Relaxed structures from a DFT study of interstitial As in PbS (Fm-3m)

They can include metastable forms and reference structures, such as a clean host or a free molecule. Learned potentials proposed many of the starting structures, and made any amorphous part.

A periodic cell (AsPb27S27, charge -1), relaxed in r2SCAN+rVV10 with forces of up to 0.14 eV/Å left:
55
Lattice="8.9129 0 -8.9129 0 8.9129 -8.9129 8.9129 8.9129 0" pbc="T T T"
Pb 9.011 9.004 -17.531
Pb 8.909 11.847 -14.88
S 11.96 11.889 -14.88
S 14.887 14.815 -14.865
S 9.004 8.867 -14.726
Pb 14.575 8.971 -11.968
Pb 9.057 14.748 -12.048
Pb 8.814 3.156 -11.89
Pb 5.986 5.979 -11.895
Pb 3.185 8.791 -11.873
S 11.781 8.861 -11.949
Pb 8.907 8.958 -11.873
Pb 11.86 11.842 -11.946
S 8.984 11.95 -11.918
S 14.879 11.914 -11.856
S 11.957 14.752 -11.875
S 8.914 6.118 -11.836
S 6.09 8.936 -11.823
Pb 8.909 5.984 -8.986
S 2.963 8.887 -8.971
Pb 5.981 8.927 -8.962
S 8.895 8.951 -9.044
S 8.952 3.014 -8.94
S 5.976 5.94 -8.912
S 11.94 5.905 -8.916
Pb 11.886 8.904 -8.913
S 5.959 11.914 -8.878
Pb 8.908 11.907 -8.943
S 11.922 11.877 -8.928
Pb 14.832 11.876 -8.937
Pb 11.869 14.822 -8.93
S 14.759 8.927 -8.788
S 8.972 14.805 -8.79
Pb 8.849 8.782 -6.157
S 8.945 5.84 -5.991
S 3.028 5.923 -5.963
Pb 5.922 5.902 -5.959
Pb 11.928 5.905 -6.022
Pb 2.972 8.87 -5.957
S 11.974 8.916 -6.02
Pb 14.832 8.893 -5.958
Pb 11.854 11.828 -5.976
Pb 5.954 11.874 -6.003
S 8.994 11.887 -6.026
Pb 8.919 14.804 -5.964
S 6.01 2.966 -5.931
S 5.998 8.884 -5.907
As 9.429 9.395 -3.495
S 3.091 2.969 -3.004
Pb 5.937 2.989 -3.017
Pb 2.975 5.891 -3.015
S 5.861 5.888 -2.999
S 8.125 8.289 -2.148
Pb 2.979 2.963 -0.099
Pb 5.993 5.983 -0.078

A periodic cell (AsPb64S64, charge -1), relaxed in r2SCAN+rVV10:
129
Lattice="-11.8838 0 11.8838 0 11.8838 11.8838 -11.8838 11.8838 0" pbc="T T T"
Pb -5.946 5.931 0.013
Pb -5.94 2.967 2.974
S -2.964 2.967 2.976
Pb -8.909 5.933 2.975
S -5.941 5.931 2.967
Pb -11.869 8.903 3.004
S -8.904 8.906 2.975
Pb -14.851 11.892 3.007
S -11.874 11.88 2.965
Pb -8.906 11.878 2.972
Pb -11.876 14.848 2.973
S -5.935 2.95 5.945
S -8.92 5.936 5.944
S -11.849 8.917 5.916
Pb -8.937 8.903 5.934
S -14.836 11.907 5.918
Pb -11.87 11.885 5.936
S -8.895 11.88 5.943
Pb -14.852 14.81 5.939
Pb -8.907 14.848 5.944
S -11.874 14.859 5.943
Pb -11.899 5.934 5.964
Pb -5.958 5.918 5.977
S -2.978 5.936 5.97
Pb -14.85 8.902 5.992
S -5.933 8.892 5.968
Pb -17.823 11.861 5.96
As -2.456 9.425 8.405
Pb -11.885 2.973 8.912
S -8.912 2.955 8.918
S -6.051 5.82 8.894
Pb -8.926 5.913 8.92
Pb -14.852 5.99 8.919
S -11.921 5.965 8.926
Pb -17.769 8.901 8.919
S -14.799 8.939 8.872
Pb -11.923 8.903 8.918
S -9.042 8.895 8.93
Pb -6.192 8.97 8.859
S -17.792 11.835 8.926
Pb -14.852 11.824 8.92
Pb -20.783 11.87 8.913
S -11.85 11.908 8.908
Pb -8.94 11.89 8.918
S -5.935 11.866 8.935
S -14.855 14.687 8.928
Pb -17.847 14.827 8.919
Pb -11.872 14.811 8.919
S -8.903 14.852 8.918
Pb -14.787 17.545 8.854
S -11.902 17.821 8.932
S -3.711 8.142 9.672
Pb -14.851 8.902 11.838
Pb -14.851 2.994 11.882
S -11.882 2.96 11.889
S -14.841 5.9 11.932
Pb -11.884 5.947 11.88
S -8.895 5.925 11.9
Pb -5.907 5.968 11.859
Pb -20.765 8.904 11.88
S -17.859 8.913 11.929
S -11.918 8.9 11.858
Pb -8.925 8.906 11.911
S -14.854 11.836 11.862
S -20.794 11.872 11.889
Pb -17.81 11.875 11.875
Pb -11.895 11.861 11.889
S -8.921 11.882 11.888
Pb -5.957 11.86 11.907
S -2.977 11.868 11.886
Pb -14.851 14.826 11.915
S -11.875 14.836 11.888
Pb -20.785 14.854 11.889
S -17.83 14.859 11.9
Pb -8.908 14.851 11.89
S -5.942 14.861 11.895
Pb -11.911 17.803 11.908
S -8.897 17.815 11.895
S -11.901 20.777 11.882
S -6.047 8.935 12.001
S -14.823 17.703 12.008
Pb -14.789 20.859 12.15
S -14.836 8.915 14.638
Pb -14.852 5.943 14.832
Pb -17.814 8.904 14.832
Pb -11.885 8.906 14.849
Pb -14.847 11.869 14.85
S -11.87 11.886 14.846
S -17.831 17.808 14.849
S -11.882 5.934 14.865
S -8.914 8.905 14.87
S -17.819 11.872 14.866
Pb -8.917 11.876 14.866
S -5.934 11.881 14.876
S -20.79 14.846 14.861
S -14.849 14.837 14.869
Pb -11.88 14.841 14.865
S -8.907 14.846 14.861
Pb -17.821 14.853 14.852
Pb -20.789 17.818 14.856
Pb -14.852 17.796 14.879
S -11.874 17.821 14.874
Pb -17.844 20.789 14.877
S -14.858 20.777 15.001
Pb -14.911 8.84 17.636
Pb -11.879 5.965 17.829
S -11.807 8.924 17.759
Pb -17.786 11.881 17.823
Pb -11.9 11.857 17.849
S -8.892 11.886 17.823
S -14.827 11.95 17.763
S -17.82 14.842 17.836
Pb -8.916 14.841 17.829
Pb -14.846 14.856 17.835
S -11.87 14.864 17.822
S -20.795 17.817 17.836
Pb -17.814 17.83 17.834
Pb -20.783 20.791 17.835
S -14.855 17.849 17.874
S -17.789 20.783 17.872
S -11.81 11.951 20.784
Pb -17.816 14.878 20.802
S -14.838 15.071 20.795
Pb -20.765 17.826 20.803
S -17.863 17.782 20.796
S -20.568 20.801 20.794
Pb -14.914 12.083 20.861
Pb -23.569 20.724 20.858
Pb -11.873 11.881 23.733

A periodic cell (AsPb64S64, charge +1), relaxed in r2SCAN+rVV10:
129
Lattice="-11.8838 0 11.8838 0 11.8838 11.8838 -11.8838 11.8838 0" pbc="T T T"
Pb -2.963 2.962 0.048
Pb -11.889 11.886 0.029
S -11.778 11.853 2.928
Pb -5.896 2.962 2.98
S -2.987 2.991 2.957
Pb -8.903 5.937 2.975
Pb -2.943 5.937 3.003
S -5.927 5.975 2.976
Pb -6.018 8.788 2.966
Pb -11.881 8.936 2.982
S -8.874 8.909 2.968
Pb -14.814 11.914 3.014
Pb -8.92 11.885 2.971
S -5.932 2.966 5.932
Pb -14.847 8.936 5.949
S -5.938 8.902 5.906
Pb -17.8 11.885 5.939
Pb -8.909 14.849 5.944
Pb -8.903 2.993 5.965
Pb -11.859 5.949 5.97
S -8.912 5.942 5.95
Pb -5.93 5.94 5.961
S -2.974 5.889 5.975
S -11.875 8.915 5.954
Pb -8.909 8.919 5.953
Pb -2.964 8.89 5.994
S -14.9 11.852 6.049
Pb -11.866 11.888 5.962
S -8.974 11.882 5.954
Pb -5.942 11.877 6.009
Pb -14.844 14.868 5.97
S -11.867 14.864 5.961
Pb -11.876 17.821 5.954
Pb -11.864 2.993 8.925
S -8.914 2.97 8.916
Pb -5.933 2.99 8.911
Pb -14.853 5.937 8.924
S -11.88 5.942 8.918
Pb -8.912 5.945 8.919
S -5.942 5.943 8.922
Pb -11.877 8.919 8.921
S -8.915 8.909 8.914
Pb -5.942 8.908 8.925
S -17.828 11.88 8.927
Pb -14.859 11.887 8.906
S -11.876 11.883 8.858
Pb -8.915 11.878 8.912
Pb -5.951 14.847 8.927
S -14.857 14.855 8.874
Pb -11.885 14.851 8.92
S -8.917 14.851 8.912
Pb -14.852 17.83 8.926
S -11.882 17.822 8.914
Pb -8.922 17.814 8.909
Pb -11.893 20.78 8.931
S -14.861 8.909 8.956
S -2.978 8.907 8.991
S -5.941 11.88 8.964
Pb -2.979 11.871 9.019
S -17.911 8.825 11.801
Pb -14.863 8.788 11.809
Pb -17.96 11.892 11.75
S -11.896 2.967 11.897
Pb -8.917 2.991 11.897
Pb -11.867 5.941 11.899
S -8.905 5.943 11.889
S -14.852 5.976 11.901
Pb -5.944 5.963 11.884
S -11.924 8.902 11.892
Pb -8.904 8.908 11.887
S -5.969 8.894 11.86
S -20.782 11.881 11.887
Pb -11.82 11.877 11.887
S -8.862 11.882 11.89
Pb -5.931 11.891 11.896
S -17.844 14.825 11.868
Pb -8.9 14.849 11.878
S -5.941 14.818 11.887
Pb -14.86 14.942 11.895
S -11.877 14.869 11.908
Pb -11.885 17.836 11.88
S -8.916 17.815 11.886
Pb -5.97 17.808 11.858
S -14.852 17.908 11.902
Pb -14.847 20.812 11.906
S -11.917 20.805 11.907
Pb -8.927 20.758 11.857
S -2.941 11.931 12.012
S -14.776 12.046 11.959
As -15.804 11.005 13.902
S -11.603 11.763 14.725
Pb -11.768 14.964 14.847
S -14.957 15.104 14.755
S -11.852 5.89 14.856
Pb -11.836 8.891 14.864
S -8.84 8.907 14.851
Pb -8.809 11.872 14.85
S -5.815 11.927 14.885
S -17.744 12.041 14.935
Pb -23.742 14.867 14.869
S -20.837 14.854 14.857
Pb -17.817 14.941 14.851
S -8.929 14.865 14.855
Pb -20.786 17.829 14.859
S -11.85 17.804 14.855
S -17.809 17.904 14.859
Pb -14.85 17.923 14.861
Pb -17.807 20.81 14.866
S -14.806 20.894 14.91
S -14.724 8.837 14.992
Pb -14.177 12.524 15.536
S -8.944 11.881 17.843
S -17.805 14.869 17.835
S -20.8 17.821 17.832
Pb -17.831 17.836 17.826
Pb -20.782 20.781 17.82
S -17.806 20.805 17.795
S -11.854 8.928 17.859
Pb -11.771 11.869 17.942
S -11.861 14.868 17.852
Pb -14.864 14.965 17.944
S -14.858 17.803 17.861
S -14.989 11.762 18.109
S -11.872 11.881 20.771
Pb -8.928 11.882 20.787
S -14.859 14.865 20.783
S -17.828 17.814 20.795
S -20.809 20.791 20.788
Pb -17.857 20.758 20.785

A periodic cell (AsPb27S27, charge +1), relaxed in r2SCAN+rVV10 with forces of up to 0.16 eV/Å left:
55
Lattice="8.9129 0 -8.9129 0 8.9129 -8.9129 8.9129 8.9129 0" pbc="T T T"
S 15.125 14.856 -15.128
S 11.745 11.91 -14.993
S 8.894 8.908 -14.861
Pb 8.823 11.761 -14.87
Pb 14.834 11.929 -14.846
Pb 14.764 17.777 -14.776
As 13.356 15.094 -13.36
Pb 11.985 17.769 -11.995
S 8.939 5.921 -11.904
S 11.906 8.934 -11.903
Pb 14.841 8.929 -11.908
Pb 8.929 8.985 -11.888
Pb 5.966 11.889 -11.865
S 8.986 11.872 -11.89
Pb 11.9 11.925 -11.907
S 6.04 9.121 -11.793
S 14.997 11.92 -11.754
S 11.603 14.829 -11.616
Pb 6.334 5.694 -11.501
Pb 2.965 11.758 -9.01
S 11.89 11.876 -8.984
S 8.918 3.002 -8.919
S 5.931 5.919 -8.889
S 11.906 5.92 -8.942
Pb 8.916 5.956 -8.917
S 2.975 8.901 -8.934
S 8.919 8.914 -8.916
S 14.86 8.909 -8.89
Pb 5.949 8.988 -8.905
Pb 11.872 8.982 -8.939
Pb 8.913 11.864 -8.919
S 8.918 14.865 -8.916
Pb 2.952 5.957 -8.83
Pb 14.865 11.766 -8.832
S 5.944 11.878 -8.847
Pb 11.493 5.685 -6.336
Pb 0.083 5.954 -5.97
Pb 8.889 8.983 -5.959
S 11.791 9.114 -6.036
Pb 11.856 11.884 -5.971
S 5.877 2.939 -5.879
Pb 5.911 5.943 -5.92
S 8.886 5.927 -5.925
Pb 2.984 8.924 -5.939
S 5.923 8.958 -5.925
S 8.842 11.878 -5.947
S 3.087 6.071 -5.828
S 5.822 6.083 -3.093
S 3.043 2.914 -3.041
Pb 2.996 5.95 -3.003
Pb 8.815 5.954 -2.959
S 8.938 8.903 -2.973
Pb 9.006 11.764 -2.972
Pb 5.964 5.955 -0.09
Pb 8.915 8.914 -0.01

A periodic cell (AsPb64S64, charge +1), relaxed in r2SCAN+rVV10:
129
Lattice="-11.8838 0 11.8838 0 11.8838 11.8838 -11.8838 11.8838 0" pbc="T T T"
Pb -8.892 8.887 0.016
S -11.863 11.894 2.905
S -2.966 2.98 2.963
S -5.917 5.946 2.993
Pb -8.892 6.017 2.991
S -8.909 8.936 2.979
Pb -5.85 2.978 3.06
Pb -3.063 2.978 5.848
S -5.95 2.981 5.948
S -2.996 5.946 5.914
Pb -11.879 5.95 5.939
S -11.888 8.908 5.931
S -5.943 8.93 5.94
Pb -11.905 11.8 5.868
S -14.881 11.893 5.915
S -11.897 14.854 5.876
Pb -8.9 2.977 6.02
S -8.924 5.953 5.982
Pb -5.954 5.991 5.95
Pb -8.914 8.938 5.962
S -8.938 11.899 5.985
Pb -5.959 11.893 5.958
Pb -12.289 14.727 8.5
S -8.641 14.87 8.64
S -12.017 11.914 8.777
S -11.993 17.914 8.801
Pb -11.872 2.975 8.922
S -8.874 2.978 8.871
Pb -6.023 2.978 8.897
Pb -14.856 5.95 8.914
S -11.906 5.997 8.891
Pb -8.915 6.002 8.912
S -5.988 5.954 8.921
Pb -2.997 6.018 8.889
S -14.862 8.911 8.904
Pb -11.902 8.911 8.894
Pb -5.964 8.938 8.911
S -2.981 8.935 8.905
Pb -0.019 8.887 8.89
S -8.913 8.974 8.911
Pb -14.928 11.801 8.891
S -17.89 11.899 8.929
S -5.988 11.898 8.936
Pb -8.948 11.984 8.944
S -14.916 14.853 8.895
Pb -8.98 17.755 8.979
As -10.427 14.974 10.429
Pb -11.852 11.977 11.849
Pb -11.809 17.75 11.807
Pb -14.775 2.975 11.895
S -11.921 2.977 11.918
Pb -8.925 2.976 11.871
Pb -17.8 6.019 11.901
S -14.809 5.951 11.87
Pb -11.881 6.003 11.879
S -8.893 5.998 11.902
Pb -5.94 5.95 11.877
S -17.816 8.935 11.885
Pb -14.835 8.937 11.878
Pb -8.897 8.91 11.9
S -5.934 8.908 11.886
S -11.885 8.973 11.881
Pb -5.866 11.797 11.903
S -20.768 11.941 11.911
Pb -17.844 11.883 11.887
S -14.81 11.897 11.857
S -2.905 11.895 11.862
S -17.924 14.87 11.885
Pb -14.982 14.867 11.876
S -5.877 14.854 11.895
S -14.826 17.833 11.853
Pb -14.818 20.763 11.871
S -11.882 20.754 11.878
Pb -11.871 23.72 11.871
S -8.776 11.908 12.016
S -8.806 17.918 11.986
S -12.179 14.861 12.176
Pb -8.499 14.709 12.287
Pb -11.898 2.977 14.773
S -11.872 5.949 14.805
Pb -14.844 5.991 14.841
S -14.852 8.93 14.849
Pb -11.881 8.938 14.832
Pb -20.789 11.887 14.837
Pb -14.835 11.893 14.834
S -11.858 11.896 14.809
S -20.794 14.869 14.759
Pb -14.827 17.822 14.825
S -11.855 17.832 14.823
S -14.849 20.796 14.846
Pb -11.873 20.763 14.815
Pb -14.844 23.729 14.843
Pb -8.916 5.951 14.855
Pb -17.816 8.933 14.859
S -8.907 8.911 14.86
Pb -8.892 11.799 14.929
S -17.812 11.897 14.864
S -5.916 11.893 14.878
Pb -17.82 14.865 14.86
S -14.855 14.859 14.852
S -8.899 14.853 14.912
S -17.81 17.83 14.864
Pb -17.812 20.781 14.867
Pb -11.878 14.866 14.979
Pb -20.796 14.869 17.718
Pb -11.904 6.02 17.797
Pb -14.862 8.933 17.814
S -11.887 8.935 17.813
S -14.867 11.896 17.81
Pb -11.889 11.883 17.842
S -17.823 14.863 17.821
Pb -14.863 14.865 17.818
Pb -17.848 17.828 17.846
S -14.867 17.83 17.808
S -17.831 20.799 17.829
Pb -14.869 20.78 17.81
Pb -17.835 23.729 17.835
S -8.931 11.899 17.889
S -11.887 14.869 17.921
S -20.821 17.837 17.855
Pb -20.807 20.767 17.859
Pb -14.838 11.888 20.787
S -11.914 11.938 20.766
Pb -17.72 14.867 20.793
S -14.76 14.868 20.792
S -17.86 17.837 20.818
S -20.797 20.763 20.794
Pb -17.861 20.767 20.805
Pb -20.808 23.723 20.807

A periodic cell (AsPb27S27, charge +1), relaxed in r2SCAN+rVV10 with forces of up to 0.13 eV/Å left:
55
Lattice="8.9129 0 -8.9129 0 8.9129 -8.9129 8.9129 8.9129 0" pbc="T T T"
Pb 14.815 14.831 -17.806
As 12.467 12.673 -15.58
Pb 5.988 8.89 -14.856
Pb 8.904 5.968 -14.847
S 8.871 8.908 -14.849
S 15.04 14.898 -14.82
S 11.465 11.218 -14.34
Pb 5.979 5.966 -11.876
Pb 11.872 5.989 -11.872
S 5.93 8.913 -11.86
Pb 8.891 8.938 -11.894
Pb 14.825 8.915 -11.866
S 8.865 11.87 -11.854
S 14.804 11.887 -11.873
Pb 17.784 11.885 -11.899
S 11.868 14.862 -11.942
S 8.888 5.924 -11.843
S 11.882 8.914 -11.817
Pb 5.968 11.892 -11.849
Pb 11.897 11.904 -11.643
S 11.895 5.984 -9.091
Pb 11.856 8.866 -8.972
S 8.942 2.949 -8.904
Pb 5.914 2.977 -8.882
S 5.955 5.939 -8.887
Pb 8.91 5.944 -8.939
Pb 5.945 8.916 -8.928
S 8.916 8.9 -8.894
S 14.862 8.909 -8.897
Pb 17.753 8.887 -8.933
S 6.005 11.876 -8.933
Pb 8.855 11.882 -8.932
S 8.923 14.842 -8.895
Pb 11.871 14.825 -8.939
S 2.973 8.929 -8.829
S 11.931 11.883 -8.822
S 3.127 5.708 -6.077
Pb 8.744 2.968 -5.95
Pb 3.001 8.573 -6.025
Pb 8.827 8.961 -5.959
Pb 11.89 11.821 -5.954
S 5.899 2.961 -5.938
Pb 5.973 5.925 -5.936
S 9.004 5.972 -5.911
S 5.866 8.916 -5.92
S 11.851 8.937 -5.891
Pb 6.177 11.888 -5.857
S 9.068 11.921 -5.928
Pb 11.701 6.243 -5.73
S 2.918 3.003 -3.133
S 8.921 8.902 -2.972
Pb 2.951 0.036 -2.939
S 5.933 5.939 -2.946
Pb 8.841 5.954 -2.917
Pb 2.823 2.897 -0.327

A periodic cell (AsPb64S64, charge +1), relaxed in r2SCAN+rVV10:
129
Lattice="-11.8838 0 11.8838 0 11.8838 11.8838 -11.8838 11.8838 0" pbc="T T T"
Pb -8.888 11.594 2.943
Pb -5.912 2.965 2.993
S -2.972 2.98 2.954
Pb -0.084 2.991 2.972
S -5.871 5.939 2.965
S -8.904 8.76 2.979
Pb -5.913 8.881 2.968
Pb -14.85 11.884 2.968
S -11.948 11.885 2.961
Pb -2.962 2.98 5.941
S -8.909 5.893 5.891
Pb -5.931 5.938 5.948
Pb -11.877 5.957 5.921
S -2.969 5.954 5.929
Pb -14.842 8.924 5.939
S -11.89 8.919 5.929
S -5.941 8.919 5.942
Pb -17.813 11.887 5.939
S -14.856 11.882 5.946
Pb -11.873 11.907 5.921
Pb -5.976 11.883 5.949
S -11.966 14.874 5.943
S -6.002 2.971 5.954
Pb -0.027 5.945 5.955
Pb -8.907 8.898 5.964
S -8.922 11.808 6.005
Pb -8.853 14.924 6.263
S -8.907 2.968 8.822
S -5.925 5.947 8.911
Pb -14.849 5.959 8.907
S -11.877 5.956 8.902
Pb -8.9 5.99 8.922
Pb -2.972 5.957 8.914
Pb -17.799 8.913 8.914
S -14.847 8.919 8.903
Pb -11.896 8.924 8.896
S -8.905 8.921 8.904
Pb -5.919 8.915 8.914
S -2.963 8.921 8.902
Pb -0.017 8.917 8.898
S -17.827 11.886 8.905
Pb -14.848 11.88 8.901
S -11.888 11.896 8.912
Pb -8.915 11.859 8.921
S -5.945 11.889 8.909
Pb -17.771 14.854 8.914
S -14.832 14.862 8.887
Pb -11.901 14.861 8.926
S -11.874 17.833 8.906
Pb -5.91 14.862 8.951
Pb -8.906 17.861 8.954
S -8.886 14.859 9.092
Pb -9.135 2.801 11.543
S -11.857 2.957 11.805
S -8.91 6.071 11.79
Pb -8.905 8.927 11.839
S -17.658 14.842 11.85
S -8.909 17.89 11.823
Pb -17.789 5.955 11.872
S -14.848 5.952 11.872
Pb -11.846 5.97 11.859
S -17.814 8.914 11.876
Pb -14.853 8.915 11.871
S -11.872 8.923 11.866
S -5.923 8.915 11.881
Pb -2.981 8.906 11.872
Pb -0.064 11.842 11.884
S -20.823 11.942 11.928
Pb -17.802 11.904 11.876
S -14.857 11.885 11.884
Pb -11.882 11.895 11.871
Pb -5.945 11.877 11.893
S -2.988 11.9 11.874
S -8.916 11.957 11.921
Pb -8.887 14.845 11.942
Pb -14.825 14.855 11.863
S -11.764 14.867 11.86
S -5.86 14.86 11.905
Pb -3.001 14.858 11.874
Pb -17.826 17.806 11.904
S -14.856 17.848 11.866
Pb -11.883 17.821 11.877
Pb -8.916 20.746 11.863
S -11.871 20.795 11.867
As -20.266 15.628 14.035
Pb -14.87 5.958 14.847
S -14.852 8.936 14.845
Pb -11.928 8.983 14.846
S -8.922 9.06 14.84
S -17.883 11.858 14.839
Pb -14.835 11.892 14.847
S -11.929 11.913 14.849
Pb -8.898 11.938 14.84
S -14.71 14.891 14.813
Pb -11.861 14.864 14.827
S -11.809 17.84 14.841
S -14.846 20.813 14.846
Pb -11.899 20.776 14.847
S -11.84 6.01 14.859
Pb -9.052 6.294 14.94
S -5.977 11.894 14.854
Pb -17.651 14.801 14.875
S -8.855 14.851 14.903
Pb -14.85 17.842 14.851
Pb -8.903 17.786 14.876
S -17.722 17.874 14.861
Pb -17.778 20.804 14.856
S -21.118 14.267 15.491
S -20.804 17.763 17.736
Pb -14.854 8.926 17.823
S -11.882 8.924 17.816
S -14.864 11.892 17.821
Pb -11.909 11.884 17.82
Pb -14.837 14.868 17.81
S -11.945 14.863 17.789
Pb -8.899 14.865 17.784
Pb -17.8 17.839 17.797
S -14.848 17.826 17.823
S -17.831 20.806 17.822
Pb -8.903 8.96 17.851
S -8.918 11.838 17.857
S -17.896 14.872 17.868
Pb -8.912 11.828 20.737
Pb -11.952 14.86 20.71
Pb -14.862 11.88 20.781
S -11.887 11.886 20.787
S -14.849 14.863 20.771
S -17.819 17.834 20.794
S -20.79 20.796 20.79

A periodic cell (AsPb64S64, atomic moments summing to 0.7 μB), relaxed in r2SCAN+rVV10:
129
Lattice="-11.8838 0 11.8838 0 11.8838 11.8838 -11.8838 11.8838 0" pbc="T T T"
S -8.489 8.873 2.539
Pb -0.024 2.926 2.949
S -12.013 11.93 2.865
S -2.997 2.975 2.97
S -5.969 5.925 2.991
Pb -2.956 5.92 2.967
Pb -8.961 6.038 3.012
Pb -9.012 11.739 3.063
As -10.13 8.99 4.182
S -5.938 2.955 5.946
Pb -5.888 5.87 5.947
S -2.917 5.935 5.935
Pb -11.841 6.042 5.891
S -5.838 8.902 5.896
Pb -11.838 11.777 5.889
S -14.82 11.885 5.931
Pb -14.821 14.816 5.934
S -11.884 14.816 5.936
Pb -11.868 17.775 5.92
Pb -8.901 2.979 5.956
Pb -8.898 14.809 5.959
S -8.806 5.936 6.067
S -12.068 8.916 6.12
S -8.813 11.931 6.065
Pb -8.531 8.825 6.388
S -8.917 2.956 8.93
S -11.88 5.935 8.862
S -5.929 5.934 8.937
S -14.894 8.906 8.944
S -2.99 8.906 8.929
S -17.825 11.875 8.926
Pb -14.854 11.876 8.904
S -11.879 11.886 8.873
S -5.928 11.875 8.939
Pb -17.822 14.826 8.925
S -14.861 14.843 8.914
Pb -11.883 14.818 8.873
S -8.917 14.86 8.933
Pb -5.939 14.86 8.924
Pb -14.855 17.786 8.906
S -11.883 17.819 8.854
Pb -8.918 17.804 8.888
Pb -8.913 5.87 8.981
Pb -11.91 8.906 8.958
Pb -5.869 8.903 9.001
Pb -8.912 11.923 8.964
S -8.956 8.905 9.106
S -17.786 8.902 11.836
Pb -3.066 8.903 11.804
Pb -11.897 17.755 11.823
S -11.845 20.785 11.775
S -11.891 2.974 11.868
S -14.87 5.931 11.877
Pb -11.889 5.937 11.889
S -8.93 5.921 11.945
Pb -14.854 8.904 11.867
S -11.871 8.909 11.943
S -5.926 8.902 11.866
S -20.832 11.87 11.89
Pb -17.858 11.856 11.907
S -14.874 11.877 11.877
Pb -11.887 11.872 11.888
S -8.932 11.88 11.936
Pb -5.961 11.906 11.895
S -3.003 11.872 11.864
Pb -20.814 14.802 11.92
S -17.832 14.836 11.885
Pb -14.875 14.83 11.873
S -11.892 14.839 11.873
Pb -8.927 14.87 11.911
S -5.947 14.853 11.883
Pb -2.99 14.857 11.873
Pb -17.84 17.78 11.893
S -14.884 17.819 11.865
S -8.941 17.808 11.905
Pb -5.963 17.829 11.897
Pb -8.945 8.901 11.974
Pb -12.336 20.715 14.467
S -12.016 17.821 14.74
S -11.914 5.954 14.819
S -11.903 11.912 14.824
Pb -3.029 11.922 14.848
Pb -11.905 14.864 14.835
Pb -14.929 17.755 14.845
Pb -17.616 8.905 14.854
S -14.74 8.911 14.869
Pb -11.86 8.905 14.851
S -8.932 8.902 14.868
Pb -6.038 8.899 14.88
S -17.838 11.871 14.884
Pb -14.847 11.887 14.857
Pb -8.932 11.918 14.866
S -5.999 11.881 14.868
S -20.822 14.776 14.875
Pb -17.869 14.802 14.864
S -14.878 14.841 14.854
S -8.932 14.91 14.869
Pb -5.977 14.871 14.861
Pb -20.819 17.763 14.872
S -17.892 17.805 14.865
S -15.054 20.788 14.89
Pb -14.768 8.903 17.812
S -11.887 8.909 17.823
Pb -8.918 8.903 17.794
Pb -17.793 11.924 17.833
S -14.807 11.884 17.819
Pb -11.875 11.919 17.808
S -8.888 11.912 17.838
Pb -5.953 11.87 17.822
S -17.817 14.859 17.828
Pb -14.825 14.866 17.819
S -11.881 14.886 17.817
S -20.767 17.837 17.85
Pb -17.84 17.82 17.823
S -14.81 17.819 17.814
S -17.894 20.792 17.81
Pb -14.908 20.791 17.843
Pb -11.877 8.903 20.704
S -11.883 11.884 20.743
S -20.815 20.794 20.675
Pb -14.852 11.905 20.786
Pb -8.922 11.886 20.783
S -14.861 14.854 20.797
Pb -11.885 14.868 20.759
S -17.825 17.817 20.806
Pb -14.852 17.816 20.786
Pb -17.817 20.788 20.787
Pb -20.806 20.79 23.55
Pb -11.898 11.924 23.727
